crystal; symmetry; case; theory; remark; result; lab value
Ag2SnSe2Te; Cmc21; at 0.5 GPa; PBE0-1/3; -; V/N 29.3 A^3/atom; -
TiTa4Re5; P4/mmm; on the lattice of TiTa4Mn5; vdW-DF2; -; DOS within ~0.2 eV of E_F 0.455 states/eV per atom; -
CrRu2; C2/m; -1.2% biaxial strain in the (001) plane; r2SCAN meta-GGA; -; V/N 12.7 A^3/atom; -
BaAg2SiSe2Te2; Fmm2; +3% uniaxial strain along [001]; HSE06 hybrid DFT; -; "distance from Si to its farthest first-shell neighbor 2.513 Å; mean lateral strain ε_lat -0.826 %"; -
SnVS2Se2; P-3m1; -; DFT-LDA; without LO-TO splitting; top zone-centre optical mode 369 cm⁻¹; -
Ba3Ce4O9; R3; -; r2SCAN meta-GGA; -; "DOS within ~0.4 eV of E_F 0.417 states/eV per atom; degree of spin polarisation around E_F 96.23 %; largest single-site spin moment (m_max) 0.939 μB"; -
TaIrGe; P-42m; -; PET-MAD-S 1.6 (machine-learned potential); -; "modulus of rigidity (Hill average) 67.78 GPa; VRH-averaged elastic modulus E 180.0 GPa; highest Γ-point phonon frequency of the simulation cell 223.1 cm⁻¹; E − E(F-43m ordering) 261.2 meV per atom; Poisson's ratio (Hill) 0.328; polycrystalline P-wave velocity 4.443 km/s"; -
CaSr2RhO5; Immm; -; OFR2; -; DOS within ~0.2 eV of E_F 0.302 states/eV per atom; -
MoCo3Si5; P3m1; -; PET-OMat-S (machine-learned potential); without LO-TO splitting; top zone-centre optical mode 374 cm⁻¹; -
copper(III) fluoride (CuF3); C2/m; sheared by +4.5% between the [010] and [001] axes; HSE06+D3(BJ); -; computed bandgap 3.23 eV; -
C10H10O4S2; P-1; at 6 GPa; r²SCAN+D3(BJ); -; V/N 8.0 A^3/atom; C10H10O4S2 (P-1) at ambient pressure: volume = 10.29 Å³/atom (296 K, diffraction)
URh2Si2; Fmmm; +2.25% biaxial strain in the (110) plane, other dimensions held; DFT (PBEsol); -; "DOS within ~0.4 eV of E_F 1.586 states/eV per atom; largest single-site spin moment (m_max) 1.818 μB; strain energy per atom 22.81 meV per atom; average in-plane stress (σ_xx + σ_yy)/2 (tensile > 0) 9.456 GPa"; unstrained URh2Si2 (ThCr2Si2 type, I4/mmm): ordered moment = 2 μB (for U)